PBE predicts that Zn2SiO4 (I-42d) (+0.75% biaxial strain in the (001) plane) (remark: doubtful) has a hole mass (harmonic mean over directions) of 2.977 m_e.
PBE+D3 gives ZnPb3O4 (P4mm) (+1% uniaxial strain along [100]) a hole mass (harmonic mean over directions) of 1.988 m_e, an energy relative to the unstrained cell of 0.032 meV/atom and a uniaxial stress, positive in tension of 0.016 GPa.
PBE gives trigonal Al3Ga3P2As4 (P3m1, #156) ([1-100]–[0001] shear strain: +1.12%) a hole mass (harmonic mean over directions) of 0.207 m_e.
PBE gives hexagonal TiSiC2 (P6_3mc, #186) (remark: doubtful) a hole mass (harmonic mean over directions) of 1.628 m_e.
PBE gives orthorhombic AlInZnO4 (Imma, #74) a hole mass (harmonic mean over directions) of 1.541 m_e.
LDA predicts that rhombohedral ordered Cd0.5Zn0.5O (R-3m, #166) (lattice parameters set to MgZnO2 values) has a hole mass (harmonic mean over directions) of 0.640 m_e.
PBE predicts that cubic rubidium nickel fluoride (RbNiF3) (Pm-3m, #221) (remark: doubtful) has a hole mass (harmonic mean over directions) of 6.410 m_e.
WC gives orthorhombic ordered Sn0.25Si0.75O2 (Immm, #71) a hole mass (harmonic mean over directions) of 1.358 m_e.
PBEsol gives an isolated sheet of molybdenum disulfide (MoS2) (under an in-plane biaxial strain of +2.4%) a hole mass (harmonic mean over directions) of 2.170 m_e, an energy relative to the unstrained cell of 16.97 meV/atom and a mean in-plane stress, positive in tension of 3.813 N/m.
RPBE gives trigonal ZnBeSeTe (P3m1, #156) a hole mass (harmonic mean over directions) of 0.299 m_e.
r2SCAN predicts that rhombohedral thallium bismuth selenide (TlBiSe2) (R-3m, #166) (under an applied pressure of 3 GPa) (remark: doubtful: the gap is so narrow that the bands may be inverted) has a hole mass (harmonic mean over directions) of 0.095 m_e.
PBE gives monoclinic ZnCd2Te3 (Cm, #8) a hole mass (harmonic mean over directions) of 0.151 m_e, a shear modulus (Hill average) of 15.51 GPa, a Young's modulus (Hill average) of 40.87 GPa, a Poisson's ratio (Hill average) of 0.318 and a longitudinal speed of sound in a polycrystal of 3.252 km/s.
r2SCAN predicts that Ca2TiSiO6 (Fm-3m) (+3% biaxial strain in the (001) plane) (remark: doubtful) has a hole mass (harmonic mean over directions) of 1.109 m_e.
PBEsol gives monoclinic Al3Ga3InP7 (Cm, #8) a hole mass (harmonic mean over directions) of 0.286 m_e.
LDA gives glaserite-type K1.5Na0.5SeO4 (+3% [1-100] uniaxial strain) (remark: doubtful) a hole mass (harmonic mean over directions) of 3.959 m_e.
rSCAN gives orthorhombic ordered Hf0.25Zr0.75O2 (Amm2, #38) (remark: doubtful) a hole mass (harmonic mean over directions) of 1.653 m_e.
r2SCAN gives trigonal ordered Mg0.5Zn0.5S0.75Se0.25 (P3m1, #156) (+2.4% equibiaxial strain in (10-10), other strain components zero) a hole mass (harmonic mean over directions) of 0.634 m_e.
PBEsol predicts that monoclinic ordered In0.5Al0.5GaS3 (Cm, #8) (+1.5% [010] uniaxial strain) (remark: doubtful) has a hole mass (harmonic mean over directions) of 0.928 m_e.
r2SCAN gives monoclinic ordered Hf0.5Zr0.5O2 (Pc, #7) (remark: doubtful) a hole mass (harmonic mean over directions) of 2.493 m_e.
WC predicts that cubic double perovskite AlSr2SbO6 has a hole mass (harmonic mean over directions) of 0.927 m_e.
rSCAN predicts that trigonal titanium dioxide (TiO2) (P3_121, #152) (uniaxial [0001] strain of +1%, laterally clamped) (remark: doubtful) has a hole mass (harmonic mean over directions) of 1.721 m_e. In experiments on unstrained TiO2 (anatase, I41/amd), the hole mass is 0.8 m_e (298 K).
r2SCAN gives monoclinic HfGe2Si3N8 (C2, #5) (-3% biaxial strain parallel to (001)) (remark: doubtful) a hole mass (harmonic mean over directions) of 1.398 m_e and an energy relative to the unstrained cell of 27.50 meV/atom.
r2SCAN predicts that cubic cuprous oxide (Cu2O) (Pn-3m, #224) has a hole mass (harmonic mean over directions) of 0.438 m_e, a shear modulus (Hill average) of 7.26 GPa, a Young's modulus (Hill average) of 21.37 GPa, an elastic constant C11 of 141.4 GPa and an elastic constant C12 of 121.2 GPa. Measurements on it find a hole mass of 0.58 m_e (cuprite), a shear modulus of 10.35 GPa (Cu2O type, Hill average from single-crystal elastic constants, ultrasonic pulse), a Young's modulus of 30.1 GPa, a C11 of 121 GPa and a C12 of 100.3 GPa (pulse-echo).
TPSS predicts that monoclinic Bi3LaO8 (Cm, #8) has a hole mass (harmonic mean over directions) of 2.809 m_e.